DFT results

formula; symmetry; case; experiment; method; remark; result
In₂LaNaP₂; P-3m1; on the lattice of NaLi2LaP2; -; r2SCAN; -; calculated band gap Eg 0.0 eV
LaNaO₆Ti₂; P4/mmm; +1.6% uniaxial strain along [110]; -; HSEsol; -; calculated band gap Eg 3.3 eV
S₈Sn₂TiV; P-3m1; -3.6% biaxial strain in the (0001) plane; -; HLE17; -; "mean density of states in a window of roughly ±0.4 eV centred on EF 0.245 states/eV per atom; spin polarisation in the vicinity of the Fermi level 62.59 %; largest on-site spin moment 1.791 Bohr magnetons"
Se₂Si; Ibam; at 2 GPa; Se2Si (Ibam) at ambient pressure: volume 28.25 Å³/atom (diffraction); rev-vdW-DF2; doubtful: it relaxed to a cell whose proportions differ from the given one's by over 8%; mean atomic volume 25 Å³/atom